{"compound": "Au2P3", "space_group": "C2/m", "system": "at 6 GPa", "method": "DFT-PBE", "lattice constant a [Å]": 5.816, "lattice constant b [Å]": 14.42, "lattice constant c [Å]": 4.624, "density [g/cm³]": 8.839, "mean distance to the nearest neighbour [Å]": 2.242, "shortest distance from Au to its first shell of neighbours [Å]": 2.325, "measured": "Au2P3 (C2/m): a = 5.863, b = 14.439, c = 4.674 Å (X-ray diffraction, on the paper's own axes)"}
{"compound": "Fe2PtCo", "space_group": "Pmmm", "method": "SCAN", "calculated band gap [eV]": 0.00}
{"compound": "W2AgNi", "space_group": "Pmmm", "method": "EAM (force field)", "volume [Å³ per atom]": 15.9}
{"compound": "ordered KAgSe0.5Te0.5", "space_group": "P4mm", "method": "PBE+D3", "formation energy [eV per atom]": -0.68}
{"compound": "RuCoPdSi6", "space_group": "I4mm", "system": "+1.2% biaxial strain in the (110) plane", "method": "DFT-PBE", "strain normal to the (110) plane [%]": -1.644}
{"compound": "ordered AlP0.25As0.5Sb0.25", "space_group": "Cm", "method": "PET-OMAD-S (machine-learned potential)", "bulk modulus [GPa]": 65}
{"compound": "PbSiGe2", "space_group": "P3m1", "system": "-0.75% uniaxial strain along [0001]", "method": "DFT-r2SCAN", "volume [Å³ per atom]": 26.1}
{"compound": "ordered Cd0.5Zn0.5S0.5Se0.5", "space_group": "Cm", "method": "DFT (LDA)", "remark": "doubtful: it includes the strain energy of another functional's geometry", "formation energy [eV per atom]": -0.64}
{"compound": "Y3Pt2Ga9", "space_group": "Immm", "system": "+1% biaxial strain in the (100) plane, other dimensions held", "method": "PET-MAD-S 1.6 (machine-learned potential)", "energy relative to the unstrained cell [meV/atom]": 2.302, "mean in-plane stress, positive in tension [GPa]": 1.959}
{"compound": "ordered Ga1.5Al0.5O3", "space_group": "Cm", "system": "-1.6% biaxial strain in the (001) plane", "method": "GFN1-xTB (tight binding)", "energy relative to the unstrained cell [meV/atom]": 4.453, "mean in-plane stress, positive in tension [GPa]": -4.090}
{"compound": "4H-ZnS", "system": "started as P63mc (form 1)", "method": "DFT-PBEsol", "volume [Å³ per atom]": 19.2, "measured": "volume = 19.81 Å³/atom (4-layer polytype, diffraction)"}
{"compound": "NbCrN", "space_group": "P4/nmm", "system": "-1% biaxial strain in the (001) plane", "method": "PET-MAD-S 1.6 (machine-learned potential)", "volume [Å³ per atom]": 11.0, "measured": "unstrained NbCrN (P4/nmm): volume = 11.36 Å³/atom (diffraction)"}
{"compound": "B3 AgCl", "method": "DFT-PBEsol", "volume [Å³ per atom]": 25.5, "measured": "AgCl (Fm-3m): volume = 21.33 Å³/atom (diffraction)"}
{"compound": "LaLuY2O6", "space_group": "Pm", "system": "-3% uniaxial strain along [010], other dimensions held", "method": "DFT-PBEsol", "remark": "doubtful", "electron effective mass [electron masses]": 1.08}
{"compound": "TiO2", "space_group": "Fd-3m", "method": "DFT-PBE", "remark": "doubtful", "lowest optical phonon at the zone centre (negative if imaginary) [cm⁻¹]": 29.68}
{"compound": "Ta3Nb4Ru7", "space_group": "P4mm", "method": "DFT-PBE", "formation energy [eV per atom]": -0.26}